We ran r2SCAN+rVV10 on Sr2Ni2Si5Ge (Amm2) (at 4 GPa) and found that its near-Fermi-level density of states (DOS, window half-width ≈ 0.2 eV) is 0.279 states/eV per atom. In experiments on unstrained Ga2 Se1 Te2 (defect zincblende, vacancies without long-range order, F-43m), the band gap is 1.27 eV (optical transmission and reflectance). When monoclinic Ga2 Se1 Te2 (Cc) ((010)-plane biaxial strain: -1.5%) is calculated with evGW0@r2SCAN, the calculated direct band gap is 2.177 eV. When trigonal As3 I4 P1 Te4 (P3m1) (ε_[11̄00] = +0.8%, uniaxial) is calculated with rVV10, the mean atomic volume is 32 Å3/atom. We ran PET-OMAD-S (machine-learned potential) on AlB2-type NbB₂ and found that its mean atomic volume is 9 Å3/atom. When tetragonal Mo2 O4 Sr1 (I4₁/amd) is calculated with PBEsol, the VRH shear modulus G is 38.40 GPa, the Hill Young's modulus EH is 105.9 GPa, the maximum site-projected spin moment is 1.231 μB, the Poisson's ratio from the Hill-averaged bulk and shear moduli is 0.379, the longitudinal sound velocity vl (polycrystalline) is 5.463 km/s and the polycrystalline transverse sound velocity is 2.409 km/s. We ran PBEsol on HfZr2SiO8 (I-42m) and found that its mean atomic volume is 11 Å3/atom. We ran r²SCAN on Mg2SeTe (I-42d) (+0.75% biaxial strain in the (100) plane) and found that its energy relative to the unstrained structure is 0.430 meV/atom and its average in-plane stress (tensile positive) is 0.311 GPa. We ran SCAN on pyrite-type SnN₂ and found that its mean atomic volume is 11 Å3/atom. We ran r²SCAN on triclinic ordered TaSb₀.₂₅As₁.₇₅ (P1) and found that its E_form is -0.5 eV atom⁻¹. When tetragonal Ga1 In3 Sc4 Sr4 (I4mm) is calculated with r²SCAN, the near-Fermi-level density of states (DOS, window half-width ≈ 0.4 eV) is 0.597 states/eV per atom. We ran PBEsol on CaZnOS (P63mc) (-0.75% uniaxial strain along [11-20]) and found that its low-frequency dielectric constant is 11. We ran PBEsol on triclinic Ag1 In1 Se1 Sn1 Te3 (P1) and found that its calculated electronic band gap is 0.4 eV. We ran PBEsol on rhombohedral ordered Ga₀.₇₅Al₀.₂₅N (R3̄m) and found that its D_calc is 6.635 g/cm^3, its average nearest-neighbor distance is 2.083 angstrom, its unit-cell parameter a is 2.956 angstrom, its unit cell dimension c is 28.98 angstrom and its average Ga-site bond length (6 nearest neighbors) is 2.104 angstrom. We ran PBEsol on tetragonal In2 Li1 Sb1 Te2 (I4̄m2) and found that its E_form is -0.4 eV atom⁻¹. We ran MS1 on tetragonal Cu2 Mg1 Sn1 (P4/mmm) and found that its mean atomic volume is 16 Å3/atom. We ran PBEsol on tetragonal Ag5 Ga1 Zr1 (P4/mmm) (constrained to the ZrPd₅Ga lattice) and found that its calculated electronic band gap is 0.0 eV. We ran PBEsol on orthorhombic Hf1 Rh2 Zn1 (Immm) and found that its calculated electronic band gap is 0.0 eV. We ran PBEsol on hexagonal Mg1 Rh5 (P6̄2m) and found that its mean atomic volume is 14 Å3/atom. When rhombohedral Cs2 O3 Sn2 (R3̄m) is calculated with GAM, the electron effective mass is 0.36 m0. We ran PBEsol on monoclinic Cs3 La3 S3 Se1 Te2 (Cm) and found that its low-frequency dielectric constant is 13. When monoclinic As2 Ga1 In3 N1 Sb1 (Cm) is calculated with PBEsol, the E_form is 0.1 eV atom⁻¹. When trigonal Ca3 S1 Te2 (P3̄m1) is calculated with PET-OMat-S (machine-learned potential), the E_form is -1.8 eV atom⁻¹. When Rh5Al3 (Cmmm) is calculated with PET-OMat-S (machine-learned potential), the E_form is -0.7 eV atom⁻¹. We ran r²SCAN on monoclinic Hg3 S1 Se2 Te1 Zn1 (Pm) and found that its highest zone-center phonon frequency of the computed cell is 280.3 cm⁻¹ and its excess enthalpy over a mechanical mixture of Pm Hg₄Se₂STe and Pm Zn₄Se₂STe is 7.617 meV/atom. When orthorhombic Nb5 Pt3 (Cmmm) is calculated with r2SCAN+SOC, the near-Fermi-level density of states (DOS, window half-width ≈ 0.2 eV) is 0.719 states/eV per atom. We ran r²SCAN on RbAu3Si (R3m) and found that its calculated electronic band gap is 0.2 eV. When monoclinic Al2 Co2 Ge1 (C2/m) is calculated with PET-OMat-S (machine-learned potential), the mean atomic volume is 14 Å3/atom. We ran r²SCAN on triclinic Mn1 Mo1 Ta8 (P1̄) (pressurized to 10 GPa) and found that its calculated electronic band gap is 0.0 eV. When cubic ordered Cs₀.₇₅Na₀.₂₅Au (Pm3̄m) is calculated with PET-MAD-S 1.6 (machine-learned potential), the B0 is 13 GPa. We ran PBEsol on GeSi2C2Sn (P3m1) and found that its E_form is 0.5 eV atom⁻¹. When half-Heusler TiPdSn (F4̄3m) is calculated with PBEsol, the mean atomic volume is 19 Å3/atom. We ran r²SCAN on cubic In1 Mg1 Rh2 (Fm3̄m) and found that its lowest ω_opt(Γ) (< 0 if imaginary) is 169.0 cm⁻¹.